- intermetallic IrCu₂Al₄ (Cmmm, no. 65): HSEsol density of states N(E) averaged over approximately EF ± 0.2 eV 0.192 states/eV per atom, VRH Poisson's ratio 0.240, aggregate compressional wave velocity VP 6.228 km/s, vt (polycrystal) 3.642 km/s, θD from elastic constants 497.1 K
- double perovskite barium manganese tungstate (Fm-3m, no. 225): r2SCAN (remark: not the ground state) largest local spin magnetic moment μ_spin 4.493 μB; vs experiment: ordered moment 4.5 μB (for Mn, give or take 0.1, at 2 K, by neutron diffraction, on a powder)
- YRh₃Si₂ (yttrium rhodium silicide) (P6/mmm, no. 191): PBEsol+DMFT long-time d-shell moment in the paramagnet (maximum over sites) 0.000 μB, highest instantaneous on-site magnetic moment of the d electrons 1.161 μB, quasiparticle mass renormalization 1.039
- ZnO (P3m1), -1.2% uniaxial strain along [11-20]: r2SCAN average Poisson strain 0.448 %
- HfMnGaC (hafnium manganese gallium carbide) (P-6m2, no. 187): MACE-MPA-0 (machine-learned potential) incompressibility 118 GPa
- Hf2MoSe2Te4 (P3m1): LDA density of states N(E) averaged over approximately EF ± 0.2 eV 0.404 states/eV per atom
- MgGe₂Sn₂O₅ (Cm, no. 8), in the unit cell of MgCd₂Sn₂O₅: HSE06 (remark: doubtful: a control may not isolate what it is meant to, or may not be quite as described) computed VBM–CBM gap 2.06 eV
- Ba₂CaRuSe₆ (barium calcium ruthenium selenide) (I4/m, no. 87), (001) plane strained biaxially by -1.2%: r2SCAN out-of-plane strain ε⊥ for the (001) orientation 0.590 %
- Hf₂VS₂Se₄ (P-3m1, no. 164): rVV10 incompressibility 39 GPa
- Na₂CuSbS₄ (Amm2, no. 38), (001) plane strained biaxially by +1.5%: r2SCAN d_max from Cu to its first coordination shell 2.445 Å, out-of-plane strain ε⊥ for the (001) orientation -2.189 %
- W₃Se₂Te₄ (P3m1, no. 156), ε_[1-100] = +0.8%, uniaxial: SCAN harmonic mean of the directional hole effective masses 0.592 m₀
- intermetallic MgPd₂Ag (F-43m, no. 216): r2SCAN atomic volume 16.0 Å3/atom
- lanthanum stannate (La₂Sn₂O₇) (Fd-3m, no. 227): r2SCAN electron band mass 0.36 m₀
- SnReS₄ (tin rhenium sulfide) (C2/m, no. 12), at 4 gigapascals: r2SCAN+rVV10 d_max from Re to its first coordination shell 2.409 Å, change in cell volume -11.46 %
- C20F18N4 (P-1): rVV10 Hill shear modulus 3.64 GPa, modulus of elasticity (Hill average) 9.97 GPa, VRH Poisson's ratio 0.368
- CoPdAs (cobalt palladium arsenide) (F-43m, no. 216): WC computed VBM–CBM gap 0.00 eV
- Sc₄C₃ (scandium carbide) (I-43d, no. 220), (110) plane strained biaxially by -1.6%: SevenNet-l3i5 (machine-learned potential) atomic volume 13.2 Å3/atom
- K₂VCl₃F (Immm, no. 71), spins antiparallel between neighbouring (001) planes: HSE06 largest local spin magnetic moment μ_spin 2.673 μB
- HfSn₃O₈ (hafnium tin oxide) (P2, no. 3), at 12 gigapascals: r2SCAN atomic volume 11.3 Å3/atom
- Pb3SiSe (Imma): SCAN density of states N(E) averaged over approximately EF ± 0.2 eV 0.340 states/eV per atom
- SrCd₅P₄ (strontium cadmium phosphide) (P-3m1, no. 164): SOGGA atomic volume 21.6 Å3/atom
- Hg₄SnSe₂Te₃ (R3m, no. 160): BEEF-vdW (remark: doubtful: it includes the strain energy of another functional's geometry) formation energy from the elements 0.00 eV per atom
- C₁₀H₄N₂S₂ (P-1, no. 2), at 2 gigapascals: r2SCAN+D3(BJ) electron band mass 1.74 m₀
- KCrTeO6 (P312), at 5 GPa: r2SCAN computed VBM–CBM gap 0.58 eV